DFT results

At the HSE06 level, Mg₂VF₆ (P4₂/mnm) shows an Eg^HSE06 of 3.86 eV.
At the r2SCAN+rVV10 level, Cs₂Cr₃S₄ (Cm) shows a stabilization energy of the lowest collinear or noncollinear state relative to the ferromagnet of 191 meV per magnetic atom.
At the r2SCAN level, Rb2NaLaSb2 (Ibam) shows a net spin moment of 0.00 μ_B/atom.
At the r2SCAN level, FeSiN2 (Cc) shows a net spin moment of 0.00 μ_B/atom.
According to r2SCAN, Ta4O7Cl5 (Cmmm) has a calculated energy band gap of 1.09 eV.
According to r2SCAN, Ag₃BS₃ (R3c) has an atomic volume of 19.8 Å^3/atom.
According to r2SCAN, KSbS2 (C2/c) has an E_f of -0.87 eV atom⁻¹.
As measured, GdCu5 (P6/mmm) has a volume of 14.93 Å³/atom (diffraction). At the r2SCAN level, GdCu₅ (P6/mmm) shows an atomic volume of 14.7 Å^3/atom.
According to r2SCAN, Mn₄CSe₂ (I4₁22) has a net spin moment of 0.00 μ_B/atom.
At the r2SCAN level, Gd₃Ni₃Bi₄ (I-43d) shows a crystal density of 10.74 g/cc, an energy above the convex hull of competing phases of 51 meV/atom, a cohesive energy of the solid of 4.12 eV atom⁻¹ and a DOS at EF of 0.66 per eV per atom.
According to r2SCAN+U+rVV10, MnTiI4 (P2/m) has an atomic volume of 34.2 Å^3/atom.
According to HSE06, elpasolite K₂LiScF₆ (Fm-3m) has a calculated energy band gap of 9.49 eV.
At the r2SCAN+D4 level, (PBrCl₂)(POBr₃) (P-1) shows an E_f of -0.78 eV atom⁻¹.
According to r2SCAN, RbAg3O2 (Cmme) has a calculated energy band gap of 1.26 eV.
At the r2SCAN level, ZrTaP₂ (P6₃/mmc) shows a net spin moment of 0.00 μ_B/atom.
As measured, RbClO3 (R3m) has a formation enthalpy of -392.4 kJ/mol (298 K). At the PBE level, RbClO₃ (rubidium chlorate) (R3m) shows an E_f of -0.73 eV atom⁻¹.
Experiment gives MnFe2O4 (spinel, Fd-3m) a saturation moment per atom of 0.714 μB. According to PBE+U, MnFe₂O₄ (Mn ferrite) (Imma) has a net spin moment of 0.71 μ_B/atom.
According to PBE, RbSbF6 (P63mc) has an atomic volume of 33.4 Å^3/atom.
According to r2SCAN, Li2MgH4 (Pbam) has a net spin moment of 0.00 μ_B/atom.
When MgTi2O5 (Cmcm) is measured, the linear thermal expansion coefficient is 15.64 10⁻⁶/K (pseudobrookite, along c, 298 to 873 K, in situ neutron powder diffraction). At the PET-OMat, quasi-harmonic to first order, on a structure that the potential relaxed and DFT didn't level, MgTi₂O₅ (magnesium dititanate) (Cmcm) shows a linear thermal expansion coefficient αc at 300 K calculated with a machine learning interatomic potential of 12.4 ppm/°C.
At the r2SCAN+rVV10 level, Sr₂MgO₂Cl₂ (C2/m) shows an E_f of -2.84 eV atom⁻¹.
According to r2SCAN+rVV10, PdReCl6 (P-1) has a largest site-resolved magnetic moment of 1.53 μB, a magnetisation μ0M of 0.00 T and a FM stabilisation energy against the most favourable competing order of -42.5 meV per magnetic atom.
According to r2SCAN, CrMnSb (P4₂/mmc) has a net spin moment of 0.00 μ_B/atom.
At the PBE level, Ti2BO4 (Fd-3m) shows an E_f of -2.52 eV atom⁻¹.